tetragonal InAl2BN4 (P-42m), at 2.5 GPa by DFT (r2SCAN) → unit-cell parameter a 4.365 Å, lattice parameter c 4.256 Å, crystal density 4.825 g/cm3, ⟨d_NN⟩ 1.771 Å, shortest Al–neighbor distance in the first coordination shell 1.905 Å, distance from Al to its farthest first-shell neighbor 1.905 Å
trigonal CaSn2 (P-3m1), +4.5% uniaxial strain along [11-20] by DFT (r2SCAN) → unit-cell parameter a 4.461 Å, lattice parameter c 5.181 Å, crystal density 5.003 g/cm3, ⟨d_NN⟩ 3.003 Å, shortest Ca–neighbor distance in the first coordination shell 3.255 Å, distance from Ca to its farthest first-shell neighbor 3.277 Å
Li5In4 (P-3m1) by DFT (r2SCAN) → unit-cell parameter a 4.754 Å, lattice parameter c 8.866 Å, crystal density 4.727 g/cm3, ⟨d_NN⟩ 2.887 Å
Cd5S3Se2 (I-4m2) by hybrid DFT (HSE06) → unit-cell parameter a 4.236 Å, lattice parameter c 29.91 Å, crystal density 5.050 g/cm3, ⟨d_NN⟩ 2.585 Å, shortest Cd–neighbor distance in the first coordination shell 2.557 Å, distance from Cd to its farthest first-shell neighbor 2.646 Å
rhombohedral MgZn3S2Se2 (R3m), -0.5% uniaxial strain along [0001] by DFT (r2SCAN) → unit-cell parameter a 3.951 Å, lattice parameter c 38.79 Å, crystal density 4.203 g/cm3, ⟨d_NN⟩ 2.398 Å, shortest S–neighbor distance in the first coordination shell 2.329 Å, distance from S to its farthest first-shell neighbor 2.446 Å
In3GaAlAs5 (Cm), at 4 GPa by hybrid DFT (HSE06) → unit-cell parameter a 13.67 Å, length of lattice vector b 4.113 Å, lattice parameter c 10.09 Å, crystal density 5.485 g/cm3, ⟨d_NN⟩ 2.469 Å, ⟨d⟩ from the As site to its 4 NNs 2.525 Å
shcherbinaite (vanadia) by DFT (r2SCAN) → unit-cell parameter a 3.541 Å, length of lattice vector b 11.52 Å, crystal density 3.386 g/cm3, ⟨d_NN⟩ 1.687 Å, distance from V to its farthest first-shell neighbor 2.028 Å [measured: a = 11.51, c = 4.37 Å (single crystal, on the paper's own axes), density 3.357 g/cm³]
hexagonal TiNb4AlC2 (P-6m2) by DFT (r2SCAN) → unit-cell parameter a 3.094 Å, lattice parameter c 14.34 Å, crystal density 6.570 g/cm3, ⟨d_NN⟩ 2.372 Å
rhombohedral CuInGe2O6 (R3) by DFT (r2SCAN) → unit-cell parameter a 5.149 Å, lattice parameter c 13.17 Å, crystal density 6.912 g/cm3, ⟨d_NN⟩ 1.922 Å
tetragonal Mo2Ag2Cu (I4mm), +1.6% uniaxial strain along [001] by DFT (r2SCAN) → unit-cell parameter a 2.651 Å, lattice parameter c 21.79 Å, crystal density 10.22 g/cm3, ⟨d_NN⟩ 2.651 Å, shortest Cu–neighbor distance in the first coordination shell 2.651 Å, distance from Cu to its farthest first-shell neighbor 2.762 Å
MgHgZn3S5 (R3m) by hybrid DFT (HSE06) → unit-cell parameter a 3.932 Å, lattice parameter c 48.50 Å, crystal density 4.459 g/cm3, ⟨d_NN⟩ 2.379 Å
cubic HfAuCu4 (F-43m), at 4 GPa by DFT (r2SCAN) → unit-cell parameter a 6.839 Å, crystal density 13.08 g/cm3, ⟨d_NN⟩ 2.554 Å, shortest Hf–neighbor distance in the first coordination shell 2.836 Å, distance from Hf to its farthest first-shell neighbor 2.961 Å, ΔV/V -2.173 %
orthorhombic Cu2GeSe3 (Imm2) by DFT (r2SCAN) → unit-cell parameter a 3.985 Å, length of lattice vector b 11.72 Å, lattice parameter c 5.540 Å, crystal density 5.602 g/cm3, ⟨d_NN⟩ 2.386 Å, mean Ge–neighbor distance (4 nearest neighbors) 2.440 Å [measured: a = 5.589, c = 5.485 Å (298 K, on the paper's own axes), density 5.57 g/cm³]
orthorhombic iron monoaluminide (FeAl) (Imma) by DFT (r2SCAN) → unit-cell parameter a 3.134 Å, length of lattice vector b 4.011 Å, lattice parameter c 8.094 Å, crystal density 5.406 g/cm3, ⟨d_NN⟩ 2.475 Å, shortest Fe–neighbor distance in the first coordination shell 2.397 Å [measured: FeAl (Pm-3m): density 5.6 g/cm³]
monoclinic Cd2Zn2Se3Te (Pm) by DFT (r2SCAN) → unit-cell parameter a 6.983 Å, length of lattice vector b 4.243 Å, lattice parameter c 7.337 Å, crystal density 5.500 g/cm3, ⟨d_NN⟩ 2.526 Å, lattice angle β of the conventional cell 90.01 degrees
α-tin(II) sulfide (Pnma), -1.5% biaxial strain in the (001) plane by hybrid DFT (HSE06) → unit-cell parameter a 11.23 Å, length of lattice vector b 3.905 Å, lattice parameter c 4.585 Å, crystal density 4.981 g/cm3, ⟨d_NN⟩ 2.627 Å, shortest Sn–neighbor distance in the first coordination shell 2.627 Å [measured: SnS (Pnma): a = 11.19, b = 3.98, c = 4.33 Å (295 K, synchrotron powder XRD, on the paper's own axes); unstrained SnS (herzenbergite, Pnma): density 5.2 g/cm³ (from X-ray cell)]